DFT results

Crystal, Space group, System, experiment, Method, Result
alpha-GeTe, R3m, "(11-20) surface plane, 6.3 Å film", "bulk GeTe (R3m): optical gap 0.8 eV (crystalline, approximate absorption edge, probably Burstein-shifted above the true gap)", RPBE, calculated band gap 0.81 eV
InN, -, -, "band gap 0.7 eV (wurtzite, 298 K, approximate)", DFT (r2SCAN), calculated band gap 0.19 eV
La4Ag8Mg3In, Pm-3m, -, -, DFT (PBE), "electronic DOS in a window of about ±0.4 eV centered on the Fermi energy 0.696 states/eV per atom; frequency of the highest optical mode at Γ in the computed cell 168.2 cm^-1; E_mix (ref. LaAg2In and LaAg2Mg, both Fm-3m) 2.563 meV/atom"
ordered W0.5Mo0.5SSe, P3m1, "Re_Mo, 1 in 4", "W0.5Mo0.5SSe (alloy, P63/mmc): optical gap 1.74 eV (nanostructure, UV-Vis absorbance)", DFT-LDA, calculated widest DOS gap near the Fermi level EF 0.381 eV; calculated highest occupied to lowest unoccupied eigenvalue gap 0.000 eV